Relaxed structures from a DFT study of interstitial Cr in GaSb (F-43m)

They can include metastable forms and reference structures, such as a clean host or a free molecule. Learned potentials proposed many of the starting structures, and made any amorphous part.

A periodic cell (CrGa27Sb27, charge +2, atomic moments summing to 3.3 μB), relaxed in r2SCAN+rVV10 with forces of up to 0.14 eV/Å left:
55
Lattice="9.157 0 -9.157 0 9.157 -9.157 9.157 9.157 0" pbc="T T T"
Sb 13.735 13.733 -16.777
Sb 16.778 16.757 -16.778
Sb 10.722 10.701 -16.749
Ga 15.253 12.214 -15.255
Ga 9.16 6.111 -15.239
Ga 12.205 9.136 -15.236
Sb 13.806 16.866 -13.817
Sb 10.68 7.618 -13.716
Sb 7.648 10.701 -13.675
Sb 13.74 10.67 -13.739
Sb 10.667 13.693 -13.733
Sb 16.772 13.732 -13.733
Ga 9.155 3.075 -12.206
Ga 6.098 6.127 -12.22
Ga 12.196 6.094 -12.199
Ga 9.155 9.132 -12.191
Ga 15.239 9.136 -12.207
Ga 12.196 12.15 -12.198
Cr 12.221 15.415 -12.177
Sb 10.671 4.576 -10.673
Sb 7.607 7.627 -10.666
Sb 13.717 7.617 -10.684
Sb 4.578 10.678 -10.662
Sb 10.655 10.663 -10.657
Sb 16.751 10.698 -10.72
Sb 7.628 13.728 -10.665
Sb 13.737 13.677 -10.657
Sb 10.585 16.866 -10.589
Ga 12.206 3.076 -9.158
Ga 9.156 6.117 -9.16
Ga 15.242 6.112 -9.164
Ga 12.194 9.134 -9.162
Ga 9.055 0.144 -9.051
Ga 6.144 3.035 -9.095
Ga 3.021 6.129 -9.132
Ga 6.102 9.167 -9.137
Ga 9.143 12.208 -9.142
Sb 7.623 4.617 -7.615
Sb 4.575 7.632 -7.626
Sb 10.665 7.631 -7.616
Sb 7.619 10.689 -7.617
Sb 13.677 10.697 -7.646
Sb 10.666 13.727 -7.625
Ga 6.191 0.144 -6.188
Ga 9.107 3.039 -6.134
Ga 3.035 3.074 -6.083
Ga 6.081 6.118 -6.08
Ga 12.217 6.126 -6.112
Ga 9.139 9.165 -6.103
Sb 4.567 4.577 -4.567
Sb 7.63 7.63 -4.574
Sb 10.664 10.676 -4.576
Ga 3.043 0.043 -3.041
Ga 6.083 3.076 -3.034
Ga 9.137 6.125 -3.023

A periodic cell (CrGa64Sb64, charge +1, atomic moments summing to 4 μB), relaxed in r2SCAN+rVV10:
129
Lattice="-12.2093 0 12.2093 0 12.2093 12.2093 -12.2093 12.2093 0" pbc="T T T"
Ga -0.006 0.005 0.006
Ga -3.047 3.045 0.007
Ga -6.091 6.088 0.009
Ga -9.176 9.172 0.01
Ga -3.047 0.005 3.047
Ga -0.006 3.045 3.047
Ga -6.099 3.052 3.054
Ga -9.156 6.105 3.054
Ga -3.053 6.098 3.055
Ga -12.21 9.163 3.053
Ga -6.106 9.155 3.052
Ga -9.164 12.209 3.054
Sb -4.58 4.58 4.582
Sb -7.631 7.63 4.576
Sb -10.681 10.68 4.58
Sb -13.736 13.734 4.579
Ga -6.091 0.008 6.091
Ga -9.156 3.052 6.106
Ga -3.053 3.051 6.101
Ga -12.212 6.105 6.106
Ga -6.107 6.106 6.107
Ga -0.007 6.089 6.092
Ga -15.255 9.171 6.09
Ga -9.156 9.155 6.107
Ga -3.051 9.155 6.106
Ga -12.21 12.208 6.099
Ga -6.106 12.212 6.107
Ga -9.173 15.254 6.092
Sb -7.631 4.575 7.631
Sb -10.686 7.63 7.631
Sb -4.575 7.63 7.631
Sb -13.734 10.682 7.625
Sb -7.63 10.685 7.631
Sb -16.787 13.736 7.628
Sb -10.685 13.732 7.627
Sb -13.738 16.785 7.629
Ga -15.247 12.22 9.142
Ga -12.22 15.249 9.144
Ga -9.174 0.01 9.173
Ga -12.209 3.052 9.164
Ga -6.106 3.051 9.156
Ga -15.254 6.089 9.171
Ga -9.156 6.106 9.156
Ga -3.053 6.105 9.157
Ga -18.262 9.215 9.215
Ga -12.213 9.155 9.156
Ga -6.106 9.155 9.156
Ga -0.008 9.173 9.176
Ga -9.156 12.21 9.157
Ga -3.053 12.208 9.164
Ga -6.09 15.255 9.174
Ga -9.211 18.263 9.213
Sb -10.68 4.579 10.681
Sb -13.735 7.625 10.685
Sb -7.631 7.63 10.687
Sb -16.75 10.719 10.718
Sb -10.679 10.677 10.679
Sb -4.579 10.679 10.681
Sb -19.842 13.736 10.685
Sb -13.736 13.735 10.69
Sb -7.625 13.732 10.685
Sb -16.793 16.791 10.68
Sb -10.717 16.754 10.717
Sb -13.739 19.843 10.684
Ga -9.163 3.051 12.209
Ga -12.209 6.098 12.209
Ga -6.106 6.106 12.213
Ga -15.248 9.143 12.222
Ga -9.156 9.155 12.212
Ga -3.052 9.162 12.21
Ga -18.327 12.219 12.222
Ga -12.204 12.206 12.205
Ga -6.098 12.208 12.21
Ga -9.143 15.248 12.22
Ga -15.266 15.267 12.206
Ga -12.22 18.328 12.221
Sb -13.735 4.578 13.736
Sb -16.786 7.626 13.737
Sb -10.685 7.626 13.734
Sb -19.845 10.682 13.738
Sb -13.735 10.69 13.736
Sb -7.625 10.682 13.734
Sb -22.892 13.735 13.735
Sb -16.78 13.734 13.734
Sb -10.688 13.735 13.737
Sb -4.579 13.734 13.736
Sb -19.843 16.784 13.733
Sb -13.734 16.782 13.736
Sb -7.628 16.784 13.739
Sb -16.786 19.843 13.733
Sb -10.685 19.842 13.741
Sb -13.736 22.892 13.736
Ga -9.142 12.219 15.25
Ga -15.249 18.328 15.25
Ga -9.172 6.09 15.254
Ga -12.22 9.144 15.25
Ga -6.089 9.172 15.255
Ga -15.267 12.205 15.268
Ga -18.326 15.248 15.25
Ga -12.205 15.267 15.267
Sb -13.736 7.626 16.787
Sb -16.792 10.679 16.792
Sb -10.715 10.716 16.755
Sb -19.845 13.733 16.787
Sb -13.733 13.734 16.782
Sb -7.628 13.737 16.786
Sb -22.899 16.781 16.781
Sb -16.751 16.752 16.752
Sb -10.68 16.79 16.793
Sb -19.841 19.841 16.764
Sb -13.732 19.843 16.787
Sb -16.782 22.899 16.783
Ga -9.209 9.211 18.264
Ga -12.22 12.218 18.328
Ga -15.249 15.248 18.327
Ga -18.259 18.261 18.259
Sb -13.737 10.682 19.845
Sb -16.786 13.733 19.845
Sb -10.685 13.738 19.842
Sb -19.84 16.764 19.841
Sb -13.732 16.784 19.843
Sb -22.917 19.842 19.841
Cr -19.836 19.83 19.844
Sb -16.766 19.843 19.843
Sb -19.84 22.918 19.843
Sb -13.735 13.734 22.893
Sb -16.78 16.782 22.9
Sb -19.84 19.843 22.92
Sb -22.898 22.9 22.899

A periodic cell (CrGa27Sb27, charge +2, atomic moments summing to 3.3 μB), relaxed in r2SCAN+rVV10 with forces of up to 0.20 eV/Å left:
55
Lattice="9.157 0 -9.157 0 9.157 -9.157 9.157 9.157 0" pbc="T T T"
Ga 18.266 18.233 -18.232
Sb 10.7 10.664 -16.782
Sb 13.777 13.732 -16.771
Sb 16.776 16.704 -16.752
Ga 6.129 9.156 -15.267
Sb 16.792 13.726 -13.763
Sb 13.797 16.707 -13.78
Sb 10.699 7.636 -13.739
Sb 7.65 10.663 -13.745
Sb 13.759 10.664 -13.74
Sb 10.706 13.699 -13.742
Ga 12.299 18.212 -12.283
Ga 9.173 3.119 -12.232
Ga 6.141 6.081 -12.18
Ga 9.176 9.16 -12.213
Ga 12.233 12.188 -12.216
Ga 9.155 15.226 -12.238
Sb 10.714 4.64 -10.688
Sb 7.648 7.635 -10.693
Sb 13.767 7.638 -10.68
Sb 4.601 10.659 -10.701
Sb 10.706 10.669 -10.693
Sb 16.809 10.659 -10.679
Sb 7.649 13.699 -10.69
Sb 13.762 13.698 -10.692
Sb 10.698 16.704 -10.684
Ga 12.232 9.161 -9.165
Ga 9.18 12.187 -9.169
Ga 6.131 3.061 -9.137
Ga 12.247 3.108 -9.146
Ga 3.1 6.069 -9.141
Ga 9.162 6.132 -9.142
Ga 6.117 9.135 -9.147
Sb 7.657 4.58 -7.636
Sb 4.602 7.604 -7.633
Sb 10.713 7.636 -7.636
Sb 7.653 10.664 -7.645
Sb 13.763 10.66 -7.638
Sb 10.704 13.698 -7.64
Ga 3.097 3.056 -6.115
Ga 9.158 3.058 -6.109
Ga 0.065 6.08 -6.096
Ga 6.125 6.086 -6.114
Ga 12.195 6.084 -6.118
Ga 3.092 9.134 -6.112
Ga 9.159 9.135 -6.11
Ga 6.129 12.168 -6.113
Sb 4.599 4.575 -4.588
Sb 7.649 7.601 -4.593
Sb 10.716 10.654 -4.597
Ga 6.124 3.054 -3.081
Ga 3.106 6.136 -3.079
Ga 6.138 9.136 -3.076
Cr 1.538 1.342 -1.562
Ga 6.12 6.081 -0.038

A periodic cell (CrGa27Sb27, charge +1, atomic moments summing to 3.9 μB), relaxed in r2SCAN+rVV10 with forces of up to 0.16 eV/Å left:
55
Lattice="9.157 0 -9.157 0 9.157 -9.157 9.157 9.157 0" pbc="T T T"
Sb 10.659 10.701 -16.8
Sb 13.716 13.715 -16.81
Sb 16.772 16.768 -16.794
Ga 12.162 9.139 -15.289
Ga 12.22 15.23 -15.256
Ga 15.27 18.294 -15.256
Sb 10.649 7.613 -13.764
Sb 13.719 10.645 -13.775
Sb 7.622 10.703 -13.759
Sb 16.76 13.713 -13.753
Sb 13.717 16.789 -13.74
Sb 10.785 13.634 -13.649
Ga 9.122 9.137 -12.252
Ga 15.25 15.25 -12.237
Ga 15.16 9.192 -12.122
Ga 12.283 12.077 -12.105
Sb 10.668 4.557 -10.707
Sb 7.6 7.63 -10.708
Sb 13.692 7.561 -10.673
Sb 10.625 10.631 -10.672
Sb 4.556 10.681 -10.706
Sb 16.804 10.653 -10.687
Sb 7.614 13.719 -10.717
Sb 13.718 13.757 -10.684
Sb 10.662 16.778 -10.702
Ga 9.125 6.082 -9.208
Ga 6.07 9.15 -9.188
Ga 12.215 9.155 -9.182
Ga 15.15 12.092 -9.235
Ga 9.12 12.199 -9.167
Ga 6.11 15.233 -9.162
Ga 12.168 15.257 -9.154
Ga 9.156 18.286 -9.142
Sb 7.53 4.513 -7.751
Sb 4.553 7.632 -7.653
Sb 10.669 7.621 -7.65
Sb 7.593 10.665 -7.655
Sb 13.697 10.641 -7.597
Sb 10.654 13.711 -7.647
Ga 9.14 3.09 -6.124
Ga 6.076 6.099 -6.134
Ga 9.112 9.161 -6.107
Ga 6.085 12.196 -6.124
Ga 12.172 12.203 -6.109
Ga 9.131 15.231 -6.122
Cr 9.095 5.983 -6.016
Sb 4.566 4.569 -4.602
Sb 10.659 10.665 -4.586
Sb 7.538 7.686 -4.531
Ga 6.078 3.044 -3.075
Ga 3.015 6.086 -3.095
Ga 9.149 6.082 -3.073
Ga 12.188 9.149 -3.06
Ga 9.134 12.201 -3.075
Ga 3.033 3.04 -0.022

A periodic cell (CrGa27Sb27, charge +1, atomic moments summing to 3.9 μB), relaxed in r2SCAN+rVV10 with forces of up to 0.28 eV/Å left:
55
Lattice="9.157 0 -9.157 0 9.157 -9.157 9.157 9.157 0" pbc="T T T"
Sb 10.679 10.664 -16.846
Sb 13.734 13.709 -16.831
Sb 16.811 16.746 -16.836
Ga 15.269 18.251 -15.319
Sb 7.615 10.681 -13.837
Sb 13.748 10.665 -13.773
Sb 10.68 13.707 -13.783
Sb 13.735 16.747 -13.792
Sb 10.648 7.663 -13.734
Sb 16.786 13.705 -13.745
Ga 6.148 12.179 -12.25
Ga 12.23 12.207 -12.258
Ga 12.21 18.241 -12.253
Ga 9.123 9.238 -12.241
Ga 15.244 15.239 -12.246
Sb 7.664 7.612 -10.78
Sb 4.54 10.702 -10.786
Sb 10.661 4.551 -10.725
Sb 13.743 7.616 -10.723
Sb 16.788 10.646 -10.715
Sb 10.724 10.67 -10.73
Sb 7.622 13.749 -10.742
Sb 13.738 13.716 -10.699
Sb 10.688 16.738 -10.711
Ga 6.235 9.294 -9.363
Ga 9.103 12.146 -9.284
Ga 9.147 6.087 -9.205
Ga 12.209 9.116 -9.189
Ga 15.264 12.17 -9.2
Ga 12.222 15.231 -9.162
Sb 4.718 7.764 -7.823
Sb 7.61 4.567 -7.691
Sb 10.682 7.593 -7.68
Sb 13.747 10.638 -7.677
Sb 7.652 10.686 -7.65
Sb 10.631 13.614 -7.685
Cr 3.1 6.262 -6.318
Ga 9.161 3.052 -6.176
Ga 6.085 6.114 -6.192
Ga 12.202 6.064 -6.151
Ga 9.16 9.107 -6.157
Ga 3.092 9.165 -6.184
Ga 12.206 12.109 -6.127
Ga 6.104 12.204 -6.136
Ga 9.151 15.214 -6.124
Sb 4.57 4.537 -4.608
Sb 7.617 7.606 -4.633
Sb 10.666 10.618 -4.597
Ga 3.036 6.088 -3.063
Ga 9.164 6.089 -3.117
Ga 6.112 9.132 -3.096
Ga 9.152 12.16 -3.082
Ga 3.045 3.043 -0.042
Ga 6.095 6.083 -0.031
Ga 9.167 9.121 -0.047

A periodic cell (CrGa27Sb27, charge +2, net moment 4 μB), relaxed in HSE06:
55
Lattice="9.157 0 -9.157 0 9.157 -9.157 9.157 9.157 0" pbc="T T T"
Sb 10.667 10.657 -16.803
Sb 13.728 13.712 -16.805
Sb 16.772 16.792 -16.801
Sb 16.769 13.716 -13.755
Sb 10.663 7.596 -13.746
Sb 13.721 10.608 -13.747
Sb 7.62 10.693 -13.741
Sb 10.672 13.714 -13.738
Cr 13.726 13.683 -13.748
Sb 13.721 16.847 -13.747
Ga 9.137 9.144 -12.258
Ga 6.124 6.187 -12.18
Ga 12.14 12.115 -12.157
Ga 18.288 12.191 -12.203
Sb 10.668 4.562 -10.701
Sb 7.649 7.647 -10.659
Sb 13.719 7.596 -10.695
Sb 10.633 10.614 -10.66
Sb 4.571 10.692 -10.695
Sb 16.775 10.658 -10.689
Sb 7.62 13.719 -10.694
Sb 13.715 13.714 -10.688
Sb 10.671 16.792 -10.691
Ga 12.175 3.033 -9.166
Ga 9.142 6.059 -9.169
Ga 6.05 9.145 -9.171
Ga 12.234 9.143 -9.165
Ga 9.144 12.214 -9.169
Ga 15.268 12.19 -9.17
Ga 12.174 15.27 -9.168
Sb 10.636 7.642 -7.678
Sb 7.652 10.614 -7.679
Sb 7.616 4.563 -7.637
Sb 4.567 7.596 -7.642
Sb 13.712 10.692 -7.644
Sb 10.665 13.72 -7.643
Ga 12.161 6.185 -6.154
Ga 6.149 12.113 -6.178
Ga 6.113 0.032 -6.138
Ga 9.154 3.034 -6.133
Ga 6.092 6.086 -6.112
Ga 3.015 9.12 -6.136
Ga 9.149 9.141 -6.08
Ga 12.195 12.217 -6.113
Ga 9.136 15.27 -6.14
Sb 4.563 4.571 -4.59
Sb 7.622 7.596 -4.59
Sb 10.662 10.693 -4.597
Ga 6.09 3.062 -3.066
Ga 3.037 6.086 -3.065
Ga 3.013 0.032 -3.042
Ga 9.15 6.114 -3.038
Ga 6.115 9.121 -3.041
Ga 6.113 6.113 -0.01
Ga 9.143 9.145 -0.01

A periodic cell (CrGa27Sb27, charge +1, net moment 5 μB), relaxed in HSE06:
55
Lattice="9.157 0 -9.157 0 9.157 -9.157 9.157 9.157 0" pbc="T T T"
Sb 10.666 10.668 -16.804
Sb 13.718 13.726 -16.824
Sb 16.775 16.782 -16.803
Sb 10.646 13.726 -13.75
Sb 10.67 7.614 -13.748
Sb 13.72 10.646 -13.748
Sb 7.611 10.679 -13.746
Cr 13.729 13.71 -13.743
Sb 16.796 13.727 -13.742
Sb 13.723 16.8 -13.746
Ga 6.149 6.154 -12.16
Ga 9.145 9.146 -12.249
Ga 12.142 12.145 -12.165
Sb 10.673 4.566 -10.702
Sb 13.721 7.614 -10.7
Sb 7.657 7.656 -10.654
Sb 10.643 10.641 -10.668
Sb 4.566 10.678 -10.701
Sb 16.776 10.667 -10.691
Sb 7.615 13.724 -10.698
Sb 13.725 13.727 -10.668
Sb 10.665 16.783 -10.691
Ga 9.144 6.054 -9.166
Ga 6.061 9.144 -9.166
Ga 12.224 9.142 -9.17
Ga 9.143 12.216 -9.169
Ga 15.261 12.178 -9.159
Ga 12.178 15.261 -9.162
Sb 10.633 7.652 -7.679
Sb 7.643 10.641 -7.67
Sb 7.61 4.565 -7.636
Sb 4.563 7.614 -7.639
Sb 13.717 10.677 -7.636
Sb 10.669 13.724 -7.64
Ga 12.142 6.15 -6.17
Ga 6.145 12.144 -6.171
Ga 9.137 3.023 -6.13
Ga 6.088 6.09 -6.112
Ga 3.023 9.133 -6.13
Ga 9.141 9.142 -6.089
Ga 15.261 9.152 -6.129
Ga 12.196 12.202 -6.113
Ga 9.146 15.261 -6.131
Sb 4.563 4.569 -4.591
Sb 7.613 7.614 -4.589
Sb 10.672 10.676 -4.593
Ga 6.089 3.047 -3.066
Ga 3.04 6.09 -3.067
Ga 12.182 9.151 -3.051
Ga 9.139 6.104 -3.049
Ga 6.104 9.134 -3.05
Ga 9.149 12.178 -3.05
Ga 3.025 3.023 -0.02
Ga 6.106 6.104 -0.018
Ga 9.143 9.144 -0.011

A periodic cell (CrGa27Sb27, net moment 4 μB), relaxed in HSE06:
55
Lattice="9.157 0 -9.157 0 9.157 -9.157 9.157 9.157 0" pbc="T T T"
Ga 12.202 12.203 -18.309
Sb 10.679 10.683 -16.79
Sb 13.739 13.738 -16.784
Sb 16.795 16.792 -16.788
Ga 12.206 9.163 -15.265
Sb 10.69 7.625 -13.753
Sb 7.634 10.692 -13.741
Sb 13.735 10.703 -13.735
Sb 10.683 13.739 -13.733
Cr 13.766 13.716 -13.745
Sb 16.874 13.767 -13.727
Sb 13.728 16.845 -13.734
Ga 6.109 6.109 -12.205
Ga 9.149 9.132 -12.241
Ga 15.263 9.163 -12.207
Ga 6.104 12.205 -12.209
Ga 9.158 15.268 -12.199
Ga 12.168 12.174 -12.112
Sb 10.693 4.571 -10.69
Sb 7.627 7.632 -10.69
Sb 13.742 7.625 -10.689
Sb 10.646 10.642 -10.658
Sb 4.572 10.692 -10.679
Sb 16.786 10.688 -10.682
Sb 7.627 13.737 -10.685
Sb 10.676 16.792 -10.672
Sb 13.728 13.763 -10.615
Ga 9.139 6.075 -9.178
Ga 6.075 9.134 -9.167
Ga 12.232 9.151 -9.159
Ga 18.306 9.159 -9.159
Ga 9.156 12.216 -9.159
Ga 15.259 12.194 -9.152
Ga 6.115 15.268 -9.152
Ga 12.173 15.252 -9.139
Sb 10.642 7.656 -7.673
Sb 7.661 10.641 -7.669
Sb 7.622 4.573 -7.626
Sb 4.56 7.628 -7.627
Sb 13.741 10.68 -7.626
Sb 10.687 13.721 -7.627
Ga 6.115 0.005 -6.119
Ga 9.158 3.048 -6.113
Ga 6.096 6.103 -6.107
Ga 12.166 6.184 -6.146
Ga 9.158 9.15 -6.082
Ga 6.22 12.176 -6.141
Ga 12.212 12.199 -6.105
Ga 9.176 15.252 -6.14
Sb 4.579 4.573 -4.58
Sb 7.623 7.627 -4.573
Sb 10.692 10.68 -4.576
Ga 3.054 6.101 -3.06
Ga 3.031 0.006 -3.036
Ga 9.169 12.185 -3.05

A periodic cell (CrGa27Sb27, charge +4, net moment 2 μB), relaxed in HSE06 with forces of up to 0.11 eV/Å left:
55
Lattice="9.157 0 -9.157 0 9.157 -9.157 9.157 9.157 0" pbc="T T T"
Sb 10.732 10.711 -16.752
Sb 13.748 13.722 -16.785
Sb 16.774 16.742 -16.777
Ga 15.25 12.21 -15.255
Ga 9.162 6.113 -15.229
Ga 12.196 9.147 -15.229
Sb 13.79 16.819 -13.816
Sb 10.678 7.617 -13.718
Sb 7.643 10.71 -13.664
Sb 13.74 10.662 -13.743
Sb 10.665 13.695 -13.738
Sb 16.773 13.725 -13.745
Ga 9.164 3.08 -12.204
Ga 6.158 6.122 -12.205
Ga 12.193 6.108 -12.2
Ga 9.156 9.142 -12.196
Ga 15.232 9.143 -12.204
Ga 12.193 12.136 -12.204
Cr 12.24 15.402 -12.163
Sb 10.675 4.58 -10.679
Sb 7.618 7.64 -10.655
Sb 13.721 7.608 -10.687
Sb 10.658 10.657 -10.666
Sb 16.755 10.701 -10.737
Sb 7.622 13.718 -10.655
Sb 13.737 13.67 -10.656
Sb 4.593 10.696 -10.643
Sb 10.584 16.817 -10.604
Ga 12.202 3.085 -9.162
Ga 9.16 6.116 -9.166
Ga 15.235 6.111 -9.168
Ga 12.197 9.14 -9.171
Ga 6.174 3.011 -9.068
Ga 3.038 6.123 -9.069
Ga 6.104 9.179 -9.129
Ga 9.147 12.207 -9.144
Ga 9.043 0.161 -9.031
Sb 7.625 4.628 -7.615
Sb 4.584 7.644 -7.611
Sb 10.659 7.634 -7.633
Sb 7.625 10.685 -7.62
Sb 13.661 10.702 -7.648
Sb 10.651 13.727 -7.616
Ga 6.206 0.165 -6.201
Ga 12.199 6.111 -6.167
Ga 9.09 3.025 -6.149
Ga 3.039 3.08 -6.076
Ga 6.075 6.117 -6.075
Ga 9.138 9.171 -6.105
Sb 4.561 4.582 -4.564
Sb 7.62 7.632 -4.584
Sb 10.651 10.689 -4.593
Ga 3.044 0.091 -3.03
Ga 6.074 3.085 -3.035
Ga 9.084 6.11 -3.041

A periodic cell (CrGa27Sb27, charge +3, net moment 3 μB), relaxed in HSE06:
55
Lattice="9.157 0 -9.157 0 9.157 -9.157 9.157 9.157 0" pbc="T T T"
Sb 10.726 10.702 -16.751
Sb 13.733 13.732 -16.787
Sb 16.774 16.763 -16.78
Ga 15.243 12.215 -15.257
Ga 9.16 6.121 -15.238
Ga 12.198 9.132 -15.236
Sb 13.796 16.848 -13.832
Sb 10.677 7.618 -13.716
Sb 7.653 10.708 -13.674
Sb 13.741 10.657 -13.744
Sb 10.675 13.703 -13.718
Sb 16.771 13.732 -13.746
Ga 9.156 3.078 -12.2
Ga 6.125 6.11 -12.194
Ga 12.199 6.097 -12.201
Ga 9.155 9.132 -12.196
Ga 15.236 9.132 -12.2
Ga 12.195 12.12 -12.201
Cr 12.255 15.443 -12.149
Sb 10.674 4.58 -10.68
Sb 7.609 7.638 -10.664
Sb 13.715 7.617 -10.682
Sb 4.582 10.683 -10.664
Sb 10.652 10.656 -10.656
Sb 16.754 10.693 -10.724
Sb 7.618 13.728 -10.655
Sb 13.734 13.654 -10.659
Sb 10.574 16.844 -10.595
Ga 12.201 3.074 -9.168
Ga 9.157 6.114 -9.17
Ga 15.239 6.119 -9.163
Ga 12.199 9.134 -9.164
Ga 6.17 3.019 -9.064
Ga 3.044 6.117 -9.096
Ga 6.106 9.176 -9.137
Ga 9.146 12.21 -9.146
Ga 9.054 0.144 -9.036
Sb 7.63 4.627 -7.61
Sb 4.583 7.642 -7.622
Sb 10.652 7.642 -7.629
Sb 7.617 10.701 -7.62
Sb 13.674 10.69 -7.64
Sb 10.656 13.728 -7.621
Ga 6.206 0.145 -6.182
Ga 9.111 3.042 -6.139
Ga 3.043 3.078 -6.079
Ga 6.08 6.115 -6.078
Ga 12.193 6.119 -6.148
Ga 9.134 9.173 -6.11
Sb 4.567 4.58 -4.566
Sb 7.621 7.64 -4.582
Sb 10.654 10.685 -4.588
Ga 3.037 0.056 -3.039
Ga 6.084 3.078 -3.041
Ga 9.1 6.115 -3.042

A periodic cell (CrGa27Sb27, charge +4, net moment 4 μB), relaxed in HSE06 with forces of up to 0.10 eV/Å left:
55
Lattice="9.157 0 -9.157 0 9.157 -9.157 9.157 9.157 0" pbc="T T T"
Sb 13.731 13.721 -16.87
Sb 10.679 10.666 -16.809
Sb 16.779 16.781 -16.809
Ga 9.14 6.147 -15.287
Ga 12.182 9.181 -15.275
Ga 9.178 12.198 -15.276
Sb 10.681 7.613 -13.737
Sb 7.63 10.676 -13.739
Sb 13.736 10.691 -13.737
Sb 10.715 13.72 -13.734
Cr 13.728 13.678 -13.745
Sb 16.756 13.716 -13.74
Sb 13.735 16.766 -13.736
Ga 9.151 9.166 -12.247
Ga 15.292 9.18 -12.193
Ga 18.296 12.198 -12.195
Ga 9.173 15.305 -12.18
Ga 6.146 6.177 -12.103
Ga 12.154 12.172 -12.073
Sb 10.677 4.568 -10.713
Sb 13.735 7.623 -10.712
Sb 4.592 10.669 -10.706
Sb 16.79 10.669 -10.663
Sb 7.646 13.718 -10.703
Sb 10.691 16.782 -10.661
Sb 7.676 7.66 -10.63
Sb 10.638 10.617 -10.642
Sb 13.742 13.727 -10.6
Ga 9.155 0.005 -9.158
Ga 9.159 6.068 -9.158
Ga 6.063 9.164 -9.154
Ga 12.252 9.166 -9.161
Ga 9.158 12.242 -9.158
Ga 6.133 3.035 -9.108
Ga 3.026 6.139 -9.111
Sb 10.641 7.658 -7.687
Sb 7.678 10.615 -7.677
Sb 7.638 4.57 -7.601
Sb 4.579 7.624 -7.601
Sb 13.723 10.67 -7.609
Sb 10.666 13.718 -7.611
Ga 12.169 6.179 -6.211
Ga 6.168 12.167 -6.237
Ga 6.125 0.01 -6.122
Ga 3.048 3.075 -6.094
Ga 6.102 6.118 -6.091
Ga 9.166 9.163 -6.07
Sb 4.579 4.564 -4.578
Sb 7.633 7.612 -4.578
Sb 10.684 10.676 -4.577
Ga 6.111 3.074 -3.064
Ga 3.057 6.119 -3.065
Ga 3.031 0.011 -3.034
Ga 3.024 3.032 -0.048
Ga 6.131 6.137 -0.043

A periodic cell (CrGa27Sb27, charge +3, net moment 5 μB), relaxed in HSE06:
55
Lattice="9.157 0 -9.157 0 9.157 -9.157 9.157 9.157 0" pbc="T T T"
Sb 10.716 10.701 -16.751
Sb 13.736 13.721 -16.783
Sb 16.778 16.764 -16.779
Ga 15.251 12.214 -15.258
Ga 9.154 6.119 -15.242
Ga 12.203 9.145 -15.241
Sb 13.813 16.865 -13.831
Sb 10.675 7.615 -13.721
Sb 7.648 10.701 -13.682
Sb 13.736 10.66 -13.739
Sb 10.658 13.69 -13.741
Sb 16.775 13.717 -13.739
Ga 9.156 3.078 -12.204
Ga 6.107 6.125 -12.226
Ga 12.198 6.108 -12.2
Ga 9.153 9.143 -12.194
Ga 15.241 9.148 -12.203
Ga 12.197 12.159 -12.198
Cr 12.247 15.422 -12.155
Sb 10.672 4.574 -10.676
Sb 7.607 7.622 -10.671
Sb 13.72 7.615 -10.68
Sb 4.575 10.675 -10.666
Sb 10.658 10.657 -10.66
Sb 16.755 10.695 -10.712
Sb 7.617 13.72 -10.66
Sb 13.754 13.657 -10.639
Sb 10.57 16.861 -10.582
Ga 12.204 3.08 -9.161
Ga 9.155 6.125 -9.162
Ga 15.242 6.121 -9.157
Ga 12.197 9.146 -9.157
Ga 6.157 3.034 -9.082
Ga 3.015 6.126 -9.124
Ga 6.098 9.172 -9.142
Ga 9.141 12.212 -9.144
Ga 9.058 0.149 -9.049
Sb 7.627 4.615 -7.612
Sb 4.571 7.623 -7.627
Sb 10.664 7.626 -7.621
Sb 7.618 10.675 -7.621
Sb 13.687 10.693 -7.642
Sb 10.658 13.716 -7.618
Ga 6.195 0.149 -6.185
Ga 9.109 3.046 -6.133
Ga 3.038 3.077 -6.083
Ga 6.081 6.125 -6.082
Ga 12.218 6.127 -6.123
Ga 9.14 9.171 -6.101
Sb 4.566 4.573 -4.567
Sb 7.623 7.626 -4.574
Sb 10.661 10.676 -4.579
Ga 3.039 0.048 -3.043
Ga 6.082 3.079 -3.036
Ga 9.122 6.124 -3.022

A periodic cell (CrGa27Sb27, charge +2, net moment 4 μB), relaxed in DD-RSH-CAM:
55
Lattice="9.157 0 -9.157 0 9.157 -9.157 9.157 9.157 0" pbc="T T T"
Sb 10.668 10.659 -16.802
Sb 13.725 13.715 -16.811
Sb 16.772 16.787 -16.8
Sb 16.778 13.72 -13.752
Sb 10.664 7.597 -13.748
Sb 13.721 10.618 -13.747
Sb 7.617 10.69 -13.744
Sb 10.664 13.718 -13.741
Cr 13.726 13.686 -13.747
Sb 13.721 16.832 -13.747
Ga 9.136 9.145 -12.258
Ga 6.132 6.182 -12.174
Ga 12.134 12.123 -12.154
Ga 18.29 12.195 -12.207
Sb 10.67 4.558 -10.701
Sb 7.653 7.648 -10.655
Sb 13.722 7.597 -10.695
Sb 10.631 10.61 -10.658
Sb 4.568 10.688 -10.698
Sb 16.775 10.659 -10.69
Sb 7.62 13.721 -10.692
Sb 13.718 13.717 -10.683
Sb 10.671 16.787 -10.692
Ga 12.179 3.037 -9.166
Ga 9.142 6.059 -9.169
Ga 6.05 9.146 -9.172
Ga 12.233 9.144 -9.164
Ga 9.144 12.216 -9.169
Ga 15.263 12.194 -9.169
Ga 12.178 15.266 -9.168
Sb 10.632 7.643 -7.683
Sb 7.654 10.61 -7.682
Sb 7.614 4.558 -7.636
Sb 4.564 7.597 -7.641
Sb 13.715 10.688 -7.642
Sb 10.665 13.722 -7.644
Ga 12.153 6.179 -6.161
Ga 6.155 12.121 -6.182
Ga 6.108 0.026 -6.133
Ga 9.152 3.038 -6.129
Ga 6.093 6.09 -6.112
Ga 3.02 9.127 -6.132
Ga 9.149 9.143 -6.081
Ga 12.193 12.218 -6.115
Ga 9.137 15.266 -6.136
Sb 4.563 4.569 -4.59
Sb 7.621 7.597 -4.588
Sb 10.664 10.689 -4.594
Ga 6.092 3.063 -3.064
Ga 3.037 6.09 -3.065
Ga 9.15 6.109 -3.042
Ga 6.11 9.128 -3.046
Ga 12.175 9.183 -3.047
Ga 6.11 6.109 -0.009
Ga 9.143 9.147 -0.01
